Calculated properties

With AM05, we obtain for NbTaSiGe [Pmm2] a volume of 16.0 Å3/atom.
Calculations on AuCuF6 [R-3] (+1.5% shear strain between [0001] and [11-20]) with DFT-HSE06 (remark: doubtful) yield a calculated energy band gap of 0.54 eV.
Calculations on CuSr₂O₂Cl [R3̄m] (with the lattice vectors of Sr₂CuO₂Br) with DFT (LDA) yield a calculated minimum direct band gap of 2.640 eV.
With MACE-MPA-0 (machine-learned potential), we obtain for MgSrS₂O₈ [P3̄m1] a stiffness matrix element C44 of 30.88 GPa, a ν_VRH of 0.291, a polycrystalline P-wave velocity of 5.289 km s⁻¹, a shear sound speed (polycrystalline) of 2.873 km s⁻¹ and a Debye characteristic temperature from elastic data of 398.0 K.
Calculations on MoHfW₂S₈ [P3m1] with rVV10 yield a modulus of rigidity (Hill average) of 29.42 GPa, an isotropic Young's modulus in the Voigt–Reuss–Hill (VRH) scheme of 74.87 GPa, a stiffness matrix element C11 of 187.2 GPa, a stiffness matrix element C12 of 61.22 GPa, a stiffness matrix element C13 of 11.26 GPa and a stiffness matrix element C33 of 55.83 GPa.
With DFT-HSE06, we obtain for cesium calcium iodide (CsCaI₃) [Cmcm] (with the lattice vectors of CsPbI₃) a calculated minimum direct band gap of 4.614 eV.
Calculations on Al₂InBN₄ [P4̄2m] (at 2.5 GPa) with DFT-r2SCAN yield a volume of 10.1 Å3/atom.
With DFT-PBEsol, we obtain for magnesium metatitanate (MgTiO₃) [Cmcm] (remark: without LO-TO splitting) a maximum zone-center phonon frequency (no LO-TO splitting) of 702 cm⁻¹. Experimentally, MgTiO3 (R-3) has a highest zone-centre phonon of 714 cm⁻¹ (powder, 293 K, Raman spectroscopy).
With DFT-HSE06, we obtain for InGeCrF₆ [P3] (+1.5% [112̄0] uniaxial strain, lateral dimensions fixed) a calculated energy band gap of 3.48 eV.
With r2SCAN+D3(BJ)-ATM, we obtain for ordered AlP₀.₅Sb₀.₅ [Pmc2₁] (+2.4% [001] uniaxial strain, lateral dimensions fixed) a calculated energy band gap of 1.21 eV.
With r2SCAN+D3(BJ), we obtain for ScAs₃Se₄Te₂ [Cm] (with the lattice vectors of ScSb₃Se₄Te₂) a calculated minimum direct band gap of 0.630 eV.
Calculations on ZnCN2 [I-42d] (at 4 GPa) with DFT-HSE06 yield an a-axis lattice constant of 8.583 angstrom, a cell parameter along the c axis of 5.460 angstrom, a density ρ of 3.481 g/cm³, an average nearest-neighbour interatomic distance of 1.402 angstrom, a shortest Zn–X distance (X in the first shell) of 1.960 angstrom and a distance from Zn to its farthest first-shell neighbor of 2.015 angstrom. In the lab, ZnCN2 (I-42d) at ambient pressure shows a = 8.805, c = 5.433 Å (single crystal, 293 K, single-crystal X-ray diffraction).